DFT results

As measured, VP (P63/mmc) has a volume of 13.62 Å³/atom (diffraction).
Task: estimate the rev-vdW-DF2 result for NiAs-type VP (P63/mmc).
Answer: atomic volume 13.3 Å³ per atom

Experiment gives IrF3 (R-3c) a volume of 12.13 Å³/atom (diffraction).
Q: What does rev-vdW-DF2 give for iridium trifluoride (R-3c)?
A: The atomic volume is 12.2 Å³ per atom.

In the lab, Ir2Zn11 (I-43m) shows a volume of 14.53 Å³/atom (diffraction).
Q: What does rev-vdW-DF2 give for gamma-Ir2Zn11?
A: The atomic volume is 14.5 Å³ per atom.

Measurements on NiP2 (C2/c) find a volume of 14.50 Å³/atom (diffraction).
Q: What does rev-vdW-DF2 give for cubic nickel diphosphide?
A: The atomic volume is 13.6 Å³ per atom.

Task: estimate the rev-vdW-DF2 result for HfP2 (Pnma).
Answer: atomic volume 16.4 Å³ per atom